Calculated properties

compound; space group; theory; shear modulus [GPa]; Young's modulus [GPa]; lab value
Sc2WC3; C2/m; r2SCAN meta-GGA; 165; 393; -
orthorhombic S2 Se6; Fddd; r2SCAN meta-GGA; 3; 8; -
orthorhombic B1 Co1 Mo1; Pnma; r2SCAN meta-GGA; 195; 489; -
tetragonal Al1 Cu1 Ge2 P4; I4̄; r²SCAN+rVV10; 58; 144; -
monoclinic Cu1 O6 Ta2; P2₁/c; r²SCAN+U; 79; 209; -
orthorhombic Cs2 Cu1 S1 Te3 V1; Pca2₁; r2SCAN meta-GGA; 7; 17; -
EuNiIn4; Cmcm; r2SCAN meta-GGA; 34; 86; -
monoclinic Ag1 Al1 Ga1 Na1 O4; Pc; r²SCAN+rVV10; 33; 90; -
TiNbRu2; P4/mmm; GGA-PBEsol; 89; 238; -
CuPdO2; Pmmm; r²SCAN+U; 25; 71; -
NbTeI; R3m; r²SCAN+rVV10; 23; 59; -
CoNi3Be4; Im-3m; r2SCAN meta-GGA; 140; 343; -
orthorhombic ordered Mg₀.₇₅Cd₀.₂₅Po; Pmn2₁; r²SCAN+rVV10; 10; 28; -
Heusler Co₂MnSi; -; r2SCAN meta-GGA; 129; 328; -
orthorhombic B1 Re2 Ta1; Cmcm; r2SCAN meta-GGA; 191; 483; -
hexagonal C2 N1 Sc2 W1; P6₃/mmc; r2SCAN meta-GGA; 135; 343; -
triclinic Ca8 Cr3 O24 Rh1 V4; P1̄; r²SCAN+U; 102; 260; -
LiNbWO6; R3; r2SCAN meta-GGA; 47; 121; -
orthorhombic Sc6 Se8 Y1; Immm; r2SCAN meta-GGA; 48; 120; -
Nd2Mn2O7; P21; r²SCAN+U; 85; 218; -
monoclinic Ac1 Bi1 In1 Sb1; P2₁/m; r2SCAN meta-GGA; 26; 67; -
orthorhombic Al3 B2 Mo2; Cmmm; GGA-PBEsol; 101; 256; -
hexagonal Ba₂C₁₂HF; P6̄m2; r2SCAN meta-GGA; 84; 210; -
Gd2S3-type Y2O3; Pnma; r2SCAN meta-GGA; 74; 193; Y2O3 (Ia-3): shear modulus 67 GPa, Young's modulus 179.8 GPa (polycrystal, 99.7% dense, ultrasonic)